## In3Sc2YN6 in C2/m, (010) biaxial strain, ε = +1%
DFT-PBEsol results
lattice constant a: 14.47 Å
lattice constant b: 3.277 Å
lattice constant c: 6.524 Å
density: 6.713 g/cm³
mean distance to the nearest neighbour: 2.276 Å
shortest distance from Y to its first shell of neighbours: 2.330 Å

## Ga2In4P3As3 in Cm
DFT-PBE results
lattice constant a: 18.33 Å
lattice constant b: 4.187 Å
lattice constant c: 8.359 Å
density: 4.873 g/cm³
mean distance to the nearest neighbour: 2.524 Å
β of the conventional cell: 103.2 °

## CoZnIrO4 in P4122
PBE+U results
lattice constant a: 6.112 Å
lattice constant c: 8.592 Å

## Co4GeSi3 in R3, +0.5% uniaxial strain along [0001]
DFT-PBEsol results
lattice constant a: 6.262 Å
lattice constant c: 7.771 Å
density: 7.412 g/cm³
mean distance to the nearest neighbour: 2.320 Å
shortest distance from Ge to its first shell of neighbours: 2.362 Å
longest distance from Ge to its first shell of neighbours: 2.762 Å

## InCo4Ge in P-6m2
DFT-PBE results
lattice constant a: 4.208 Å
lattice constant c: 5.059 Å
density: 9.057 g/cm³
mean distance to the nearest neighbour: 2.428 Å

## Nb2Zr2HfO10 in R-3m, (0001) biaxial strain, ε = +2%
DFT-PBE results
lattice constant a: 3.648 Å
lattice constant c: 42.77 Å
density: 7.142 g/cm³
mean distance to the nearest neighbour: 2.164 Å
shortest distance from O to its first shell of neighbours: 2.126 Å
longest distance from O to its first shell of neighbours: 2.587 Å

## ScYN2 in C2/m, (001) biaxial strain, ε = +1%
DFT-PBEsol results
lattice constant a: 11.06 Å
lattice constant b: 3.338 Å
lattice constant c: 5.715 Å
density: 5.178 g/cm³
mean distance to the nearest neighbour: 2.283 Å
shortest distance from N to its first shell of neighbours: 2.242 Å

## alpha-GeTe, pressure: 4.5 GPa
DFT-r2SCAN results
lattice constant a: 4.104 Å
lattice constant c: 10.35 Å
density: 6.607 g/cm³
mean distance to the nearest neighbour: 2.787 Å
shortest distance from Ge to its first shell of neighbours: 2.787 Å
longest distance from Ge to its first shell of neighbours: 3.089 Å
experiment: GeTe (rhombohedral, R3m) at ambient pressure: a = 4.17, c = 10.66 Å, density 6.19 g/cm³

## V2MgO6 in C2/m, -0.8% [100] uniaxial strain
DFT-PBEsol results
lattice constant a: 9.799 Å
lattice constant b: 3.472 Å
lattice constant c: 6.994 Å
density: 3.137 g/cm³
mean distance to the nearest neighbour: 1.736 Å
shortest distance from Mg to its first shell of neighbours: 2.024 Å
experiment: V2MgO6 (monoclinic brannerite-type, C2/m): a = 9.296, b = 3.5, c = 6.741 Å (powder XRD, on the paper's own axes)

## calcite-type ZnCO3
DFT-r2SCAN results
lattice constant a: 4.650 Å
lattice constant c: 14.96 Å
density: 4.459 g/cm³
mean distance to the nearest neighbour: 1.449 Å
experiment: a = 4.653, c = 15.026 Å (smithsonite), density 4398 kg/m³ (trigonal, 298 K)

## Ca2NiAlO5 in Ima2
PBE+U results
lattice constant a: 14.48 Å
lattice constant b: 5.687 Å
lattice constant c: 5.230 Å

## NbTaLi2O6 in R3, pressure: 5 GPa
DFT-PBE results
lattice constant a: 5.186 Å
lattice constant c: 14.00 Å
density: 5.862 g/cm³
mean distance to the nearest neighbour: 1.939 Å
shortest distance from Nb to its first shell of neighbours: 1.894 Å
longest distance from Nb to its first shell of neighbours: 2.123 Å